{"formula": "wurtzite indium phosphide", "case": "-2.4% [112̄0] uniaxial strain", "xc": "LDA", "calculated E_g [eV]": 0.6, "expt.": "InP (P63mc): band gap = 1.42 eV (nanostructure, 300 K, photoluminescence)"}
{"formula": "TiZrV₂N₄", "sg": "P3m1", "xc": "TPSS", "near-Fermi-level density of states (DOS, window half-width ≈ 0.2 eV) [states/eV per atom]": 0.573}
{"formula": "Mn2IrIn", "sg": "F-43m", "xc": "optB88-vdW", "remark": "not the ground state", "near-Fermi-level density of states (DOS, window half-width ≈ 0.2 eV) [states/eV per atom]": 0.926, "average Fermi velocity [10⁵ m/s]": 2.408, "degree of spin polarisation around E_F [%]": -48.91, "maximum site-projected spin moment [μB]": 3.642}
{"formula": "BaPt₂Cu₃", "sg": "P6/mmm", "xc": "SG4", "volume [Å³/atom]": 17}
{"formula": "Pd₅Ge", "sg": "C2/m", "xc": "r²SCAN", "remark": "without LO-TO splitting", "maximum zone-center phonon frequency (no LO-TO splitting) [cm^-1]": 239}
{"formula": "S", "sg": "Cmme", "case": "at 0.5 GPa", "xc": "rVV10", "lowest zone-centre optic mode frequency (negative when imaginary) [cm^-1]": 83.92}
{"formula": "HfNb₅", "sg": "Cmmm", "case": "external pressure of 7.5 GPa", "xc": "BEEF-vdW", "volume [Å³/atom]": 18}
{"formula": "Ca3ZnSn2", "sg": "P4/mmm", "xc": "SevenNet-l3i5 (machine-learned potential)", "ΔH_f [eV atom⁻¹]": -0.5}